Calculated properties

* K6Mo2O9 (P-3m1): r²SCAN cell volume per atom 20.6 Å3/atom
* Ho3PON4 (I4/mcm, tetragonal): r²SCAN+rVV10 cell volume per atom 11.5 Å3/atom
* Li2Nb4O11 (C2/c, monoclinic): HSE cell volume per atom 11.9 Å3/atom
* HoNi4In (F-43m, cubic): r²SCAN cell volume per atom 14.0 Å3/atom
* skutterudite-type nickel triphosphide: r²SCAN cell volume per atom 14.8 Å3/atom; vs observed: volume 14.92 Å³/atom (diffraction)
* Ba2Al2Se5 (Pbca, orthorhombic): r²SCAN+rVV10 cell volume per atom 28.6 Å3/atom
* Ti2NiPt (Pmmn, orthorhombic): r²SCAN cell volume per atom 14.4 Å3/atom
* CaTi4Sn3O12 (P-1): GGA-PBEsol cell volume per atom 14.2 Å3/atom
* CdIn2SnN4 (Pmc21): r²SCAN+rVV10 cell volume per atom 15.5 Å3/atom
* BeV2O6 (P43212, tetragonal): r²SCAN+U cell volume per atom 17.2 Å3/atom
* CrRu15GaGe15 (R3): r²SCANh cell volume per atom 14.1 Å3/atom
* Li10Lu10O19 (C2): r²SCAN cell volume per atom 12.3 Å3/atom